Calculated properties

| Compound | Symmetry | Method | Mean atomic volume [Å^3/atom] | experiment |
|---|---|---|---|---|
| Ba₂Mn₂AuP₃ (barium manganese gold phosphide) | P3m1 | r2SCAN+rVV10 | 23.8 | - |
| PdSbPo | P2₁3 | r2SCAN+rVV10 | 24.9 | - |
| Li₂IrSi (lithium iridium silicide) | F-43m | DFT-r2SCAN | 12.1 | - |
| BaTl2 | Imma | DFT-r2SCAN | 34.3 | - |
| Ca₂CdWO₆ (calcium cadmium tungsten oxide) | P2₁/c | DFT-r2SCAN | 12.6 | - |
| KCdSb (potassium cadmium antimonide) | P6₃/mmc | DFT-r2SCAN | 34.6 | - |
| potassium tetrafluoroaluminate (KAlF₄) | Cmcm | DFT-r2SCAN | 13.7 | KAlF4 (P4/mbm): volume 13.05 Å³/atom (diffraction) |
| olivine-type sodium tetrachlorozincate | - | r2SCAN+rVV10 | 24.3 | - |
| yttrium metaborate (YB₃O₆) | Pbcn | r2SCAN+rVV10 | 9.6 | - |
| VMoO5(OH) | P1 | DFT-r2SCAN | 11.4 | - |
| Ti2MoZnC2 | P-3m1 | DFT-r2SCAN | 12.3 | - |
| Pd₃TlInSe₂ (palladium thallium indium selenide) | R-3m | DFT-r2SCAN | 20.5 | - |